First-principles data

Q: What does DFT-r2SCAN give for CaCu4Tl in F-43m (remark: without LO-TO splitting)?
A: The highest Γ-point phonon frequency is 236 cm-1.

Q: What does DFT-PBEsol give for Cu2MgCl4 in P-42m (remark: without LO-TO splitting)?
A: The highest Γ-point phonon frequency is 345 cm-1.

Q: What does DFT-PBEsol give for orthorhombic Ga3BP3Sb in Amm2 (remark: without LO-TO splitting)?
A: The highest Γ-point phonon frequency is 619 cm-1.

Task: estimate the MACE-MPA-0 (machine-learned potential) result for triclinic Cd4Zn2Se2Te3S in P1 ((100) biaxial strain, ε = -1%) (remark: without LO-TO splitting).
Answer: highest Γ-point phonon frequency 263 cm-1

When unstrained PbO2 (P42/mnm) is measured, the highest zone-centre phonon is 653 cm⁻¹ (Raman).
Q: What does SOGGA give for β-PbO2 in P42/mnm (-0.75% uniaxial strain along [100]) (remark: without LO-TO splitting)?
A: The highest Γ-point phonon frequency is 622 cm-1.

Q: What does PET-OMat-S (machine-learned potential) give for orthorhombic TiV6Ga in Amm2 (remark: without LO-TO splitting)?
A: The highest Γ-point phonon frequency is 289 cm-1.

Task: estimate the DFT-PBEsol result for rhombohedral InGa2B2P5 in R3m (remark: without LO-TO splitting).
Answer: highest Γ-point phonon frequency 718 cm-1

Task: estimate the DFT-r2SCAN result for NiSnF6 in R-3 (at 2.5 GPa) (remark: without LO-TO splitting).
Answer: highest Γ-point phonon frequency 615 cm-1